DFT results

| formula | symmetry | system | measured | functional | remark | result |
|---|---|---|---|---|---|---|
| B2NP | P3m1 | - | - | PET-OMAD-S (machine-learned potential) | - | Voigt–Reuss–Hill shear modulus 161.4 GPa; Young's modulus (Voigt–Reuss–Hill average) 386.8 GPa; elastic stiffness constant C11 378.5 GPa; elastic stiffness constant C12 83.32 GPa; elastic stiffness constant C13 108.8 GPa; elastic stiffness constant C33 618.4 GPa |
| wurtzite-stannite ZnAg2SiS4 | - | -1% isotropic strain within the (001) plane | - | DFT (r2SCAN) | - | strain energy E_s 1.433 meV per atom; ⟨σ_∥⟩ (tension positive) -1.116 GPa |
| MoCa2O5 | C2 | at 3 gigapascals | - | PET-OMAD-S (machine-learned potential) | - | lowest optical-branch frequency at the BZ center (negative for an imaginary mode) 153.8 cm⁻¹ |
| Lu2RuAgC | P4/mmm | on the lattice of La2RuAgC | - | PBEsol+SOC | - | density of states within about 0.2 eV of the Fermi energy 0.531 states/eV per atom |
| BaSr2Cu3O6 | C2/m | - | - | MACE-MPA-0 (machine-learned potential) | - | Voigt–Reuss–Hill shear modulus 59.74 GPa; Young's modulus (Voigt–Reuss–Hill average) 150.9 GPa; highest Γ-point phonon frequency of the simulation cell 454.5 cm⁻¹; excess enthalpy over a mechanical mixture of P4/mmm SrCuO2 and P4/mmm BaCuO2 12.39 meV per atom; Poisson's ratio (Voigt–Reuss–Hill average) 0.264; aggregate compressional wave velocity V_P 5.662 km/s |
| Cs2MgH4 | I4/mmm | +2.4% biaxial strain in the (100) plane, other dimensions held | - | HISS | - | calculated E_g 4.32 eV |
| CdCa3F4Cl4 | Pm | - | - | DFT-LDA | doubtful: it includes the strain energy of another functional's geometry | excess enthalpy over a mechanical mixture of R-3m CdFCl and R-3m CaFCl -5.397 meV per atom |
| InSe3 | P1 | - | - | HSE06+D3(BJ) | - | E_form -0.33 eV per atom |
| AlNi2Ti | P63/mmc | - | AlNi2Ti (Fm-3m): Debye temperature = 411 K (calorimetric, low-temperature specific heat) | DFT (PBEsol) | - | elastic stiffness constant C33 290.4 GPa; elastic stiffness constant C44 42.48 GPa; Poisson's ratio (Voigt–Reuss–Hill average) 0.329; aggregate compressional wave velocity V_P 6.485 km/s; transverse acoustic velocity v_T in polycrystalline form 3.277 km/s; Debye temperature from elastic wave velocities 466.1 K |
| Mg4CdSSe4 | Imm2 | - | - | DFT (PBEsol) | doubtful | harmonic average of the effective mass of holes over crystal directions 0.555 m_e |
| Rh9VTi2 | P-3m1 | - | - | optB88-vdW | doubtful: it includes the strain energy of another functional's geometry | excess enthalpy over a mechanical mixture of Pm-3m TiRh3 and Pm-3m VRh3 -6.193 meV per atom |
| CrMoV2 | F-43m | - | - | MACE-MPA-0 (machine-learned potential) | - | atomic volume 13.5 A^3/atom |
| Cu3Ir4 | R3 | at 10 gigapascals | - | CHGNet 0.3.0 (machine-learned potential) | - | lowest optical-branch frequency at the BZ center (negative for an imaginary mode) 41.14 cm⁻¹ |
| In4NAs3 | R3m | -1.6% isotropic strain within the (0001) plane | - | GFN1-xTB (tight binding) | - | strain energy E_s 3.376 meV per atom; ⟨σ_∥⟩ (tension positive) -1.274 GPa |
| AgSCO3F3 | R-3 | - | volume = 14.78 Å³/atom (100 K, diffraction) | rVV10 | - | atomic volume 14.5 A^3/atom |
| Cd2MgS2Se | Imm2 | - | - | DFT-LDA | - | atomic volume 24.8 A^3/atom |
| Ag4NiCo | P4/mmm | lattice parameters set to CoNiCu4 values | - | TM | - | density of states within about 0.2 eV of the Fermi energy 0.461 states/eV per atom; spin polarisation in the vicinity of the Fermi level -31.38 %; maximum site-projected spin moment 1.510 μ_B |
| Ruddlesden-Popper Zn2K3F7 | - | - | - | MS0 | - | E_form -2.62 eV per atom |
| Zr4C2TeSe | P-6m2 | - | - | MACE-MPA-0 (machine-learned potential) | - | E_form -1.07 eV per atom |
| Hg2Li2RbCsSe4 | Cmm2 | lattice parameters set to CsRbLi2Hg2Te4 values | - | DFT (r2SCAN) | - | calculated E_g 2.16 eV |
| TiSi4C5 | I-4 | +1.2% biaxial strain in the (001) plane | - | GFN1-xTB (tight binding) | - | calculated E_g 1.15 eV |
| BC8 silicon | - | - | volume = 18.26 Å³/atom (diffraction) | DFT (r2SCAN) | - | atomic volume 18.3 A^3/atom |
| Mg3ZnO4 | Pm-3m | - | - | MACE-MPA-0 (machine-learned potential) | - | atomic volume 9.8 A^3/atom |
| Ni5Ta | Cmmm | -1.5% isotropic strain within the (001) plane | - | r²SCAN+rVV10 | - | atomic volume 11.2 A^3/atom |
| CuRbS | I4/mmm | initially I4/mmm | - | hybrid DFT (HSE06) | - | calculated E_g 2.63 eV |
| CaZnAl | P4/nmm | - | - | HSEsol | - | calculated E_g 0.00 eV |
| IrGe2 | Fm-3m | - | - | MACE-MPA-0 (machine-learned potential) | without LO-TO splitting | highest Γ-point phonon frequency 178 cm⁻¹ |
| NbS2F2 | P-1 | - | - | HSE06+D3(BJ) | - | calculated E_g 2.65 eV |
| SnNb2 | Cmmm | - | - | HISS+SOC | - | bulk modulus 174 GPa |
| V3HfS3Se5 | P3m1 | lattice parameters set to HfSn3S3Se5 values | - | r²SCAN+D3(BJ) | without LO-TO splitting | highest Γ-point phonon frequency 299 cm⁻¹ |
| Ag2GeSSe2 | Cmc21 | - | - | DFT (r2SCAN) | - | E_form -0.25 eV per atom |
| CuZr2As4 | P-4m2 | - | - | OFR2 | - | E_form -0.77 eV per atom |